SnPb2Se3 (P-3m1) by HISS+SOC → calculated VBM–CBM gap 0.00 eV; vs measured: SnPb2Se3 (alloy, Fm-3m): band gap 0.1 eV (film, doped, 2 K, infrared Landau-level magneto-spectroscopy)
ZrPdIn (Cmcm) by DFT (r2SCAN) → theoretical density 8.926 g/cm³, average nearest-neighbor distance 2.800 angstrom, cell length a 4.466 angstrom, b-axis length 11.48 angstrom, c-axis lattice parameter 4.537 angstrom, average of the 13 shortest interatomic distances from the Zr site 3.106 angstrom